* YScAl2 (P4/mmm): r2SCAN average atomic basin volume of yttrium from Bader analysis 16.9 Å^3, average atomic basin volume of scandium from Bader analysis 13.5 Å^3, average atomic basin volume of aluminum from Bader analysis 27.5 Å^3
* RbKGeS3 (C2/m): r²SCAN+rVV10 absolute value of eQV_zz/h at the potassium nucleus 1.30 MHz, maximum potassium nuclear quadrupole resonance (NQR) frequency 0.740 MHz, electric field gradient Vzz at Ge -9.33 ×10²¹ V/m², ηQ(Ge) 0.78, absolute value of eQV_zz/h at the germanium nucleus 44.2 MHz, maximum germanium nuclear quadrupole resonance (NQR) frequency 6.99 MHz
* trigonal RaSr2As2 (No. 164): r²SCAN+rVV10 electron occupation of the 4s subshell per arsenic atom 1.8, barycentre of the filled part of the As 4s band referenced to the valence band edge Ev -8.62 eV, electron occupation of the 4p subshell per arsenic atom 5.0, barycentre of the filled part of the As 4p band referenced to the valence band edge Ev -0.59 eV
* Ca2AsP (P-6m2): r²SCAN+rVV10 average atomic basin volume of calcium from Bader analysis 14.6 Å^3, average atomic basin volume of arsenic from Bader analysis 36.8 Å^3, average atomic basin volume of phosphorus from Bader analysis 34.2 Å^3
* orthorhombic Rb2CuVS4 (No. 70): r²SCAN+rVV10 electron effective mass along the a axis 2.1 m0, electron effective mass along [010] 3.7 m0, effective electron mass in the c direction 15 m0
* Ca2PtGe2Si (Fmmm): HSE06 calculated bandgap energy 0.00 eV
* CaZn8 (I4/mmm): r2SCAN ρλ along the worst axis 13.9 ×10⁻¹⁶ Ω m²
* orthorhombic La4Ni2Ag (No. 63): r2SCAN g(EF) 0.80 per eV per atom
* orthorhombic Ca2IrPdP2 (No. 26): r2SCAN CIE L* 72, color coordinate a* 0.00, colour coordinate b* 0.00, C* 0.00
* K2ScCrS4 (P2/m): r2SCAN electric field gradient Vzz at Sc 1.06 ×10²¹ V/m², ηQ(Sc) 0.64, absolute value of eQV_zz/h at the scandium nucleus 5.64 MHz, maximum scandium nuclear quadrupole resonance (NQR) frequency 1.16 MHz, electric field gradient Vzz at Cr 0.70 ×10²¹ V/m², ηQ(Cr) 0.33
* rhombohedral Y2SbS (No. 166): r²SCAN+rVV10 plasma energy ħω_p 4.08 eV, rms band velocity at the Fermi level 6.37 ×10⁵ m/s, product of resistivity and mean free path 19.5 ×10⁻¹⁶ Ω m², lowest plasma frequency ωp 3.92 eV, largest principal value of ωp 4.17 eV, ρλ product along the best axis 19.0 ×10⁻¹⁶ Ω m²
* orthorhombic HfVIr (No. 74): r2SCAN volume per atom 16.1 Å3/atom
* SrNiGe2Si (I4mm): r2SCAN reflection dip wavelength λ_dip 600 nm, dip reflectance 48 %
* NiRhF6 (Fm-3m): r²SCAN+U calculated min. direct gap 0.40 eV
* triclinic Cr4O3F9 (No. 1): r²SCAN+U average atomic basin volume of chromium from Bader analysis 7.0 Å^3, average atomic basin volume of oxygen from Bader analysis 13.2 Å^3, average atomic basin volume of fluorine from Bader analysis 12.6 Å^3
* monoclinic C7H8N4S (No. 4): r²SCAN+rVV10 volume per atom 9.8 Å3/atom [lab value: volume = 10.49 Å³/atom (296 K, diffraction)]